Simulation summary

At the DFT-PBEsol level, triclinic AuGaClBr$_{3}$ (space group No. 1) shows a transverse speed of sound in a polycrystal of 0.665 km/s and an elastic Debye temperature of 67.84 K. At the PET-OMat-S (machine-learned potential) level, monoclinic CuInSe$_{2}$ (space group No. 12) shows a transverse speed of sound in a polycrystal of 1.737 km/s and an elastic Debye temperature of 209.2 K. In experiments on CuInSe2 (I-42d), the transverse speed of sound is 1.982 km/s (polycrystal, 295 K, ultrasonic pulse-echo). In experiments on CuInSe2 (chalcopyrite, I-42d), the Debye temperature is 221.9 K. According to HISS, CrB-type YGe has a transverse speed of sound in a polycrystal of 3.292 km/s and an elastic Debye temperature of 383.4 K. According to PET-OMat-S (machine-learned potential), Ti2RhNiAg2Al2 (space group F222) has a transverse speed of sound in a polycrystal of 1.805 km/s and an elastic Debye temperature of 244.3 K. At the DFT-PBEsol level, trigonal SrCaNI (space group No. 164) shows a transverse speed of sound in a polycrystal of 2.591 km/s and an elastic Debye temperature of 296.5 K. At the DFT-PBEsol level, tetragonal Cr$_{2}$NiIr$_{5}$ (space group No. 139) shows a transverse speed of sound in a polycrystal of 3.394 km/s and an elastic Debye temperature of 475.3 K. According to DFT (r2SCAN), orthorhombic Hf$_{2}$ZnAl (space group No. 47) has a transverse speed of sound in a polycrystal of 2.258 km/s and an elastic Debye temperature of 285.8 K. According to PET-OMat-S (machine-learned potential), triclinic RuIrNi$_{3}$Al$_{5}$ (space group No. 2) (P$\bar{1}$ configuration, 67% heteroatomic pairs) has a transverse speed of sound in a polycrystal of 2.897 km/s and an elastic Debye temperature of 402.5 K. At the DFT-PBEsol level, monoclinic InAl$_{2}$As$_{2}$Sb (space group No. 8) (same cell size and shape as InAl$_{2}$P$_{2}$Sb) shows a transverse speed of sound in a polycrystal of 2.498 km/s and an elastic Debye temperature of 286.9 K. According to SevenNet-l3i5 (machine-learned potential), triclinic Sr$_{3}$PbCu$_{2}$O$_{6}$ (space group No. 2) (P$\bar{1}$ configuration, 44% heteroatomic pairs) has a transverse speed of sound in a polycrystal of 2.633 km/s and an elastic Debye temperature of 354.7 K. At the EAM (force field) level, monoclinic FePd$_{2}$PtNi$_{4}$ (space group No. 10) shows a transverse speed of sound in a polycrystal of 2.106 km/s and an elastic Debye temperature of 305.4 K. According to DFT-PBEsol, CaLaMn4Ge4 (space group P4/mmm) has a transverse speed of sound in a polycrystal of 2.920 km/s and an elastic Debye temperature of 375.1 K. At the DFT-PBEsol level, tetragonal Gd$_{2}$Au$_{2}$In (space group No. 127) shows a transverse speed of sound in a polycrystal of 1.720 km/s and an elastic Debye temperature of 201.0 K. At the DFT-PBEsol level, tetragonal Fe$_{5}$Pt$_{4}$Ni (space group No. 123) shows a transverse speed of sound in a polycrystal of 2.762 km/s and an elastic Debye temperature of 390.7 K. According to DFT (r2SCAN), tetragonal Sc$_{4}$TaNbCo$_{6}$ (space group No. 139) has a transverse speed of sound in a polycrystal of 3.142 km/s and an elastic Debye temperature of 419.5 K. At the DFT (r2SCAN) level, orthorhombic Ga$_{4}$Al$_{3}$N$_{4}$As$_{3}$ (space group No. 44) shows a transverse speed of sound in a polycrystal of 3.759 km/s and an elastic Debye temperature of 504.2 K. At the DFT (r2SCAN) level, tetragonal FeAlSn (space group No. 107) (same cell size and shape as FeAlGe) shows a transverse speed of sound in a polycrystal of 3.591 km/s and an elastic Debye temperature of 509.7 K. At the DFT-PBEsol level, orthorhombic Cs$_{2}$YbBrCl$_{3}$ (space group No. 67) shows a transverse speed of sound in a polycrystal of 1.444 km/s and an elastic Debye temperature of 146.2 K. At the MACE-MPA-0 (machine-learned potential) level, La3Ag2NiGa2Sn (space group Ima2) shows a transverse speed of sound in a polycrystal of 1.918 km/s and an elastic Debye temperature of 222.8 K. According to SevenNet-0 (machine-learned potential), orthorhombic Cs$_{3}$H$_{2}$F (space group No. 65) has a transverse speed of sound in a polycrystal of 1.062 km/s and an elastic Debye temperature of 110.7 K. According to DFT-PBEsol, tetragonal Fe$_{3}$Co$_{3}$Ni (space group No. 107) has a transverse speed of sound in a polycrystal of 2.974 km/s and an elastic Debye temperature of 450.7 K. At the DFT-PBEsol level, tetragonal W$_{2}$MnPd$_{9}$ (space group No. 123) shows a transverse speed of sound in a polycrystal of 2.588 km/s and an elastic Debye temperature of 353.1 K. At the DFT-PBEsol level, CsAgCdS2 (space group I-4m2) shows a transverse speed of sound in a polycrystal of 1.695 km/s and an elastic Debye temperature of 191.5 K. At the DFT-PBEsol level, tetragonal Ni$_{5}$Co$_{2}$Sn (space group No. 139) shows a transverse speed of sound in a polycrystal of 3.016 km/s and an elastic Debye temperature of 445.8 K. According to hybrid DFT (HSE06), AuGaSTe (space group Cc) has a transverse speed of sound in a polycrystal of 1.424 km/s and an elastic Debye temperature of 157.0 K. At the DFT-PBEsol level, monoclinic ordered Zn$_{0.5}$Cd$_{0.5}$S$_{2}$ (space group No. 14) shows a transverse speed of sound in a polycrystal of 2.638 km/s and an elastic Debye temperature of 330.7 K. According to MACE-MPA-0 (machine-learned potential), AgInTeSe (space group Pc) (P1 order with 50% unlike pairs) has a transverse speed of sound in a polycrystal of 1.452 km/s and an elastic Debye temperature of 153.1 K. According to DFT (r2SCAN), orthorhombic LiSb$_{3}$O$_{4}$Cl$_{2}$ (space group No. 38) has a transverse speed of sound in a polycrystal of 2.302 km/s and an elastic Debye temperature of 300.3 K. According to PET-MAD-S 1.6 (machine-learned potential), Rh4AuMg3 (space group I4/mmm) has a transverse speed of sound in a polycrystal of 2.579 km/s and an elastic Debye temperature of 349.1 K. According to DFT-PBEsol, orthorhombic Rb$_{2}$PdO$_{2}$ (space group No. 71) has a transverse speed of sound in a polycrystal of 2.092 km/s and an elastic Debye temperature of 268.2 K. According to DFT-PBEsol, monoclinic As$_{2}$InSe$_{4}$Cl (space group No. 12) has a transverse speed of sound in a polycrystal of 1.820 km/s and an elastic Debye temperature of 209.1 K. According to EAM (force field), triclinic Ag$_{5}$Cu$_{2}$Au (space group No. 1) has a transverse speed of sound in a polycrystal of 1.763 km/s and an elastic Debye temperature of 234.8 K.